Simulation summary

Task: estimate the r²SCAN result for YZnGa2 in Cmcm.
Answer: atomic volume 19 Å^3/atom

Task: estimate the r²SCAN result for CaAlB3O7 in P3m1.
Answer: atomic volume 8 Å^3/atom
When CaAlB3O7 (Cmme) is measured, the volume is 8.51 Å³/atom (diffraction).

Task: estimate the HSE result for Y4O5S in P-3m1.
Answer: atomic volume 15 Å^3/atom

Task: estimate the GGA-PBEsol result for ScSe in P63/mmc.
Answer: atomic volume 20 Å^3/atom
Experimentally, ScSe (Fm-3m) has a volume of 20.09 Å³/atom (diffraction).

Task: estimate the HSEsol result for palladium diarsenide (PdAs2) in C2/c.
Answer: atomic volume 19 Å^3/atom
When PdAs2 (Pa-3) is measured, the volume is 17.87 Å³/atom (diffraction).

Task: estimate the rev-vdW-DF2 result for Nb2S in P4/nmm.
Answer: atomic volume 17 Å^3/atom

Task: estimate the r²SCAN result for yttrium sulfofluoride (YSF) in P-6m2.
Answer: atomic volume 17 Å^3/atom
In experiments on YSF (P63/mmc), the volume is 19.75 Å³/atom (diffraction).

Q: What does r²SCAN+rVV10 give for SbNOF6 in P-1?
A: The atomic volume is 13 Å^3/atom.

Q: What does r²SCAN+D4 give for Lu2Hg9Ge4F24 in P-1?
A: The atomic volume is 16 Å^3/atom.

Q: What does r²SCAN give for TiV2C3 in Immm?
A: The atomic volume is 9 Å^3/atom.

Q: What does r²SCAN give for CrFe3Si4 in Im-3m?
A: The atomic volume is 10 Å^3/atom.

Q: What does rev-vdW-DF2 give for ditungsten trinitride (W2N3) in P63/mmc?
A: The atomic volume is 11 Å^3/atom.

Task: estimate the r²SCAN+U result for V2Mo2O11 in Pmn21.
Answer: atomic volume 13 Å^3/atom

Q: What does r²SCAN give for MgBeSiC2 in P3m1?
A: The atomic volume is 9 Å^3/atom.

Task: estimate the r²SCAN result for SmMnB4 in Cmmm.
Answer: atomic volume 10 Å^3/atom
Experimentally, SmMnB4 (Pbam) has a volume of 10.02 Å³/atom (diffraction).

Task: estimate the r²SCAN result for Mg4CdS5 in P3m1.
Answer: atomic volume 23 Å^3/atom

Task: estimate the r²SCAN result for Y4BiO4Te in P4/mmm.
Answer: atomic volume 20 Å^3/atom

Task: estimate the r²SCAN+U result for LaLuV2O6 in Pmn21.
Answer: atomic volume 12 Å^3/atom

Task: estimate the r²SCAN result for BaIr2B2 in Fddd.
Answer: atomic volume 16 Å^3/atom

Q: What does r²SCAN+rVV10 give for molybdic anhydride (MoO3) in Cm?
A: The atomic volume is 16 Å^3/atom.
In the lab, MoO3 (Pnma) shows a volume of 12.68 Å³/atom (diffraction).

Q: What does HSE give for CaCl2-type calcium dibromide in Pnnm?
A: The atomic volume is 34 Å^3/atom.
When it is measured, the volume is 32.74 Å³/atom (diffraction).

Q: What does r²SCANh give for Be2ZnAs2 in P-421m?
A: The atomic volume is 16 Å^3/atom.

Q: What does r²SCAN give for WSi in P-6m2?
A: The atomic volume is 15 Å^3/atom.

Q: What does r²SCAN+rVV10 give for LiZrRhSn in F-43m?
A: The atomic volume is 17 Å^3/atom.